In the lab, AlAs (F-43m) shows an electron affinity of 3.5 eV (approximate value). DFT-r2SCAN predicts that the (110) surface of zinc-blende AlAs [F-43m] (18.1 Å film) has a CBM depth below vacuum of 4.38 eV.
PBE+D3(BJ) predicts that a 2D sheet of InS<sub>2</sub>Se<sub>2</sub>Ta [Pm, No. 6] (1 layer) has an average nearest-neighbor distance ⟨d<sub>NN</sub>⟩ of 2.517 Å, a distance between the outermost atomic planes of 3.097 Å, a lattice parameter a of 3.633 Å and a lattice constant b of 6.736 Å.
DFT-PBE gives LaO<sub>8</sub>Ta<sub>2</sub>Y [P2, No. 3] a formation energy of -3.28 eV atom⁻¹.
DFT-PBEsol predicts that PtSSn(001) [P2<sub>1</sub>3, No. 198] (12.2 Å film) has an average nearest-neighbor distance ⟨d<sub>NN</sub>⟩ of 2.440 Å, a film thickness (nucleus to nucleus) of 10.47 Å and a separation of the closest pair of atoms of 2.346 Å.
PBE+D3(BJ) gives a 2D sheet of PdS<sub>3</sub>Se<sub>3</sub>Ta<sub>2</sub> [Cm, No. 8] (1 layer) a density of states N(E) averaged over approximately E<sub>F</sub> ± 0.2 eV of 0.142 states/eV per atom.
DFT-PBE predicts that a neutral Mn interstitial (Mn$_{\mathrm{i}}$) in Na$_2$Mn$_2$CS [P4mm, tetragonal] (pure-element reservoirs, 24-atom supercell) (remark: doubtful: it includes the strain energy of another functional's geometry) has a formation enthalpy of 0.47 eV.
DFT-PBE predicts that GeNiPtSi [Pmn2<sub>1</sub>, No. 31] has a formation energy of -0.46 eV atom⁻¹.
Experiment gives HZn2PO5 (P-1) a volume of 10.82 Å³/atom (diffraction). DFT-PBEsol gives HZn2PO5 [P-1] a cell volume per atom of 10.8 Å^3/atom.